## Br₅ILi₂Te in Cm, no. 8, -2% uniaxial strain along [100]
HSE06+D3 results
mean atomic volume: 30 Å^3/atom

## rock-salt SnTe in Fm-3m
PBEsol+SOC results
mean atomic volume: 31 Å^3/atom
expt.: volume 31.11 Å³/atom (diffraction)